Calculated properties

Within DFT-PBE, a (100)-oriented TiWNi4 surface (space group #12) (d_slab = 15.7 Å) is found to have a work function of 4.8 eV.

Within DFT (LDA), Mg2PtSi (space group #194) is found to have a volume of 16 Å³/atom. In the lab, it shows a volume of 16.73 Å³/atom (diffraction).

Within DFT-PBEsol, a (010)-oriented Sc4InN5 surface (space group #71) (d_slab = 6.8 Å) is found to have a calculated smallest direct gap of 0.772 eV.

Within HSE06+D3(BJ), a (010)-oriented high-temperature LaBO3 surface (d_slab = 7.7 Å) is found to have a calculated smallest direct gap of 5.315 eV.

Within DFT-PBEsol, neutral Vac_N in Zr4C3N (space group #221) (32-atom supercell) is found to have a density of states within about 0.4 eV of the Fermi level of 0.240 states/eV per atom.

Within DFT-PBEsol, the (001) surface of LiGaO2 (space group I41/amd) (6.4 Å film) is found to have a calculated band gap of 1.3 eV. As measured, bulk LiGaO2 (orthorhombic, Pna21) has a band gap of 5.6 eV.

Within DFT-PBEsol, neutral Se_S (site 2 of 3) in Sn2PtS3Se3 (space group #8) (36-atom simulation cell, with respect to the elemental phases) (remark: doubtful: it includes the strain energy of another functional's geometry) is found to have a formation energy of 0.1 eV.

A vanadium-on-Ta substitution in TaWS4 (space group #187) (doped at 1 in 4, biaxially strained by +1% in the (0001) plane) was studied in PET-OMat-S (machine-learned potential) (remark: doubtful: it includes the strain energy of another functional's geometry), where its substitution energy equals 0.5 eV.

Within DFT-PBE, a (11-20)-oriented 15R-ZnS surface (d_slab = 7.7 Å) is found to have a mean distance to the nearest neighbour of 2.292 Å, a distance between the film's outermost nuclei of 6.106 Å and a shortest distance between two atoms of 2.266 Å.

Within PET-OMat-S (machine-learned potential), the (010) surface of TaW (space group Cmme) (11.5 Å film) is found to have a surface energy of 2.7 J/m2.

Neutral Vac_Se (next to 3 W) in TaW2SnSe3S5 (space group #156) (48-atom simulation cell, with respect to the elemental phases) was studied in PET-MAD-S 1.6 (machine-learned potential) (remark: doubtful: it includes the strain energy of another functional's geometry), where its formation energy equals 4.0 eV.

A (11-20) film of YAlO3 (about 11 Å thick (on the ordered crystal's own axes), with S for the outermost O) was studied in HSE06@PBE, where its calculated smallest direct gap equals 4.596 eV.